Simulation summary

We ran r2SCAN+rVV10 on the neutral point defect V(Pt) in Bi5Pt2 (C2/c) and found that its change of the net moment by a vacancy is 0.00 μB.
We ran r2SCAN+U on O10TiV9 (C2/c) and found that its magnetic moment is 0.05 μB/atom.
Measurements on Sr2Si (Pnma) find a volume of 33.35 Å³/atom (diffraction). We ran HSE06 on cubic Sr2Si (Fm-3m) and found that its volume is 37.0 Å³/atom.
We ran r2SCAN on a (21-34)-oriented surface of Ca3O6Pt (R-3) and found that its surface energy is 1.08 J/m2.